Calculated properties

SnIrTiLi (F4̄3m, cubic), keeping the LiHfIrSn lattice; mTASK; calculated minimum direct band gap: 1.915 eV
Ag₂Mg₂Sr₃As₄ (P3̄m1, trigonal); r2SCAN0; calculated minimum direct band gap: 1.695 eV
Ca₃PClBr₂ (P4/mmm, tetragonal), keeping the Ca₃AsClBr₂ lattice; SCAN; calculated minimum direct band gap: 2.075 eV
ordered Mg₀.₂₅Zn₀.₂₅Hg₀.₅Te (I4̄2m, tetragonal), ε_biax = +3% in the (001) plane; TPSSh; calculated minimum direct band gap: 0.963 eV
Sc2Sn2O7 (Fd-3m); r2SCAN0; calculated minimum direct band gap: 5.684 eV
PbGe₇SeTe₇ (Cm, monoclinic), uniaxial ε_[100] = -4.5%, ε_⊥ = 0; HSE; calculated minimum direct band gap: 0.603 eV
AgFr₄Br₃ (Cmmm, orthorhombic); r²SCAN; calculated minimum direct band gap: 2.449 eV
beta-SnS (Cmcm, orthorhombic), ε_biax = -2% in the (010) plane; r²SCAN (remark: doubtful: the gap is so narrow that the bands may be crossed or inverted); calculated minimum direct band gap: 1.042 eV; vs expt.: unstrained SnS (alpha-SnS, orthorhombic Pnma): smallest direct gap = 1.3 eV (single crystal, 300 K, spectroscopic ellipsometry)
Sr₂GeO₂Te₂ (C2/m, monoclinic); HSE; calculated minimum direct band gap: 1.453 eV
MoW₂Se₂Te₄ (P3m1, trigonal); HSE; calculated minimum direct band gap: 0.634 eV
C₂₀H₁₆Br₂ (P1̄, triclinic), ε_biax = -0.8% in the (001) plane; HSE06+D3; calculated minimum direct band gap: 4.344 eV; E(ε) − E(0): 0.244 meV per atom; average in-plane stress (tensile positive): -0.156 GPa
SnAs (C2/m); HSE; calculated minimum direct band gap: 0.507 eV
BaYO6I (P312); r²SCAN; calculated minimum direct band gap: 3.026 eV
BiNS₂F₆ (Cmmm, orthorhombic); HSE06+D3; calculated minimum direct band gap: 3.059 eV
MgLiBN₂ (I4̄m2, tetragonal); HSE; calculated minimum direct band gap: 4.692 eV; harmonic mean of the directional hole effective masses: 1.097 m_e; Voigt–Reuss–Hill shear modulus: 27.98 GPa; VRH-averaged elastic modulus E: 75.79 GPa; elastic modulus C11: 122.8 GPa; elastic modulus C12: 52.24 GPa
CuSc₅Se₆S₂ (R3m, rhombohedral), ε_biax = +1% in the (0001) plane; HSE; calculated minimum direct band gap: 1.961 eV; E(ε) − E(0): 1.400 meV per atom; average in-plane stress (tensile positive): 1.015 GPa
BaZrSn2O6 (P4mm); HSE; calculated minimum direct band gap: 4.241 eV
Pb₇Se₃Te₄ (R3̄m, rhombohedral), uniaxial [0001] strain of +1.6%; HSE; calculated minimum direct band gap: 1.043 eV
Lu₂YLa₃O₉ (P3m1, trigonal); r²SCAN; calculated minimum direct band gap: 4.283 eV
GaAl4P4As (I-4); r2SCAN+D3(BJ); calculated minimum direct band gap: 2.376 eV
K₂Se₅ (C2/m, monoclinic); GGA-PBEsol; calculated minimum direct band gap: 0.803 eV
Na2CdGeS4 (Pmn21); HSE; calculated minimum direct band gap: 2.966 eV; median energy of optical transitions: 7.559 eV
C₂₄H₁₂ (P2₁/c, monoclinic), at 2 GPa; vdW-DF-cx; calculated minimum direct band gap: 2.450 eV; vs expt.: C24H12 (P21/c): optical gap = 2.8 eV (film, 100 nm, electron energy-loss spectroscopy)
YTeF (P63/mmc), +3.6% uniaxial strain along [11-20], other dimensions held; HSE; calculated minimum direct band gap: 1.877 eV; E(ε) − E(0): 8.859 meV per atom; uniaxial stress (tension positive): 3.171 GPa
GaMgF₅ (C2/c, monoclinic), ε_biax = -1.2% in the (100) plane; HSE; calculated minimum direct band gap: 7.879 eV; harmonic mean of the directional hole effective masses: 3.631 m_e; E(ε) − E(0): 2.822 meV per atom; average in-plane stress (tensile positive): -2.584 GPa
ZnPb₂S₂Se (Cmc2₁, orthorhombic), ε_biax = -1.5% in the (001) plane; GW (G₀W₀@r2SCAN); calculated minimum direct band gap: 2.150 eV
CuYP₂S₆ (P3̄1c, trigonal); HSE06+D3(BJ); calculated minimum direct band gap: 2.538 eV
Ca2Hg6S5Se3 (P3m1); HSE; calculated minimum direct band gap: 0.434 eV
YCa₃NP₂ (Immm, orthorhombic), uniaxial [001] strain of -0.75%; GW (G₀W₀@HSE06); calculated minimum direct band gap: 1.998 eV
C28H12F4N4O2S2 (P-1), at 1 GPa; HSEsol; calculated minimum direct band gap: 0.776 eV
delafossite AgInO2 (R-3m); HSE; calculated minimum direct band gap: 2.522 eV; vs expt.: smallest direct gap = 3.0 eV (3-layer polytype, powder, diffuse reflectance)
C5H8O3 (C2/c); HSE06+D3; calculated minimum direct band gap: 8.110 eV; harmonic mean of the directional hole effective masses: 2.907 m_e